First-principles data

Task: estimate the r2SCAN result for rhombohedral Ti₃VN₄ [R3̄m, No. 166].
Answer: atomic volume 9 A^3/atom

Q: What does r2SCAN give for orthorhombic HgF₂ (mercury difluoride) [Cmce, No. 64]?
A: The atomic volume is 15 A^3/atom.
In experiments on HgF2 (Fm-3m), the volume is 14.17 Å³/atom (diffraction).

Task: estimate the r2SCAN result for triclinic ScMoO₂ [P1̄, No. 2].
Answer: atomic volume 12 A^3/atom

Q: What does r2SCAN give for monoclinic Zr₅O₃ [C2, No. 5]?
A: The atomic volume is 16 A^3/atom.

Task: estimate the r²SCAN+rVV10 result for tetragonal MgFe₃Cu₂Al₄ [P4/mmm, No. 123].
Answer: atomic volume 13 A^3/atom

Q: What does r2SCAN give for AcCoNi4 [Cmmm]?
A: The atomic volume is 15 A^3/atom.

Task: estimate the r²SCAN+U result for monoclinic Cu₂NiCl₆ [C2/m, No. 12].
Answer: atomic volume 22 A^3/atom

Q: What does r2SCAN give for Ba4CuO4 [R-3m]?
A: The atomic volume is 24 A^3/atom.